{"formula": "tetragonal YSc₂AlN₄", "sg": "I4/mmm, no. 139", "case": "+3% uniaxial strain parallel to [100]", "xc": "PBEsol", "energy relative to the unstrained cell [meV/atom]": 8.676, "uniaxial stress, positive in tension [GPa]": 7.846}
{"formula": "GeSe", "case": "sheet, +1% biaxial strain in its plane", "xc": "PW91", "ionization energy [eV]": 4.88}
{"formula": "trigonal WMoS₃Se", "sg": "P3m1, no. 156", "case": "under biaxial strain of +1.6% in the (0001) plane", "xc": "PBE+D3(BJ)", "volume [Å³ per atom]": 18.4}
{"formula": "Sc3AlO6", "sg": "R-3", "xc": "r²SCAN", "electron effective mass [electron masses]": 2.50}
{"formula": "tetragonal GeO₂", "xc": "GW (G0W0 from LDA)", "calculated band gap [eV]": 3.66, "experiment": "band gap 4.68 eV (rutile, 10 K, optical absorption)"}
{"formula": "trigonal HgTiNSb", "sg": "P3m1, no. 156", "case": "P = 4 GPa", "xc": "PBE", "remark": "doubtful", "density of states within about 0.2 eV of the Fermi level [states/eV per atom]": 0.130}
{"formula": "monoclinic Ti₂SnMoS₈", "sg": "C2/m, no. 12", "xc": "PBE+SOC", "density of states within about 0.4 eV of the Fermi level [states/eV per atom]": 0.407}
{"formula": "tetragonal ordered Sn₀.₅Ge₀.₅O₂", "sg": "P4̄2₁m, no. 113", "xc": "r²SCAN", "electron effective mass [electron masses]": 0.22}